{"compound": "rock-salt SrS", "space_group": "Fm-3m, cubic", "lab value": "band gap 4.32 eV (an indirect gap, at an unstated temperature)", "method": "PBE0@PBE", "calculated band-gap energy [eV]": 4.17}
{"compound": "Ba2ZnWO6", "space_group": "Fm-3m", "system": "at 8 GPa", "method": "HSE06@PBE", "calculated band-gap energy [eV]": 4.88}